Computed values

crystal	symmetry	system	theory	remark	result	experiment
rhombohedral ScAg2NaCl6	R-3, No. 148	-	DFT (PBEsol)	-	mean electronic relative permittivity 3.894; long-wavelength refractive index (mean over directions) 1.974; birefringence (extraordinary less ordinary index) 0.029	-
tetragonal Mo5VGe2	P-4m2, No. 115	-	r2SCAN meta-GGA	-	phonon-limited resistivity at 300 K 21.8 μΩ cm	-
monoclinic ordered Cs0.25Rb0.25Li0.5Br0.25Cl0.75	Cm, No. 8	-	DFT (PBEsol)	-	lowest optical phonon at the zone centre (negative if imaginary) 32.30 cm⁻¹	-
NaAl2S3I	Cm	-0.75% biaxial strain in the (001) plane	DFT (PBEsol)	-	static dielectric constant 7.1	-
orthorhombic Zr3B4	Immm, No. 71	on the lattice of Nb3B4	DFT (PBEsol)	-	density of states within about 0.2 eV of the Fermi level 0.415 states/eV per atom	-
Ba2BiTaO6	R-3	-	HSE06 hybrid DFT	-	calculated smallest direct gap 3.641 eV	Ba2BiTaO6 (R-3): band gap 3.2 eV (film, 40 nm, optical absorption)
HfPd2Ag	I4/mmm	-	LDA (VWN)	-	calculated band gap 0.00 eV	-
rhombohedral CdAuNiSr	R3m, No. 160	+4.5% biaxial strain in the (11-20) plane	r2SCAN meta-GGA	doubtful	energy relative to the unstrained cell 18.31 meV/atom	-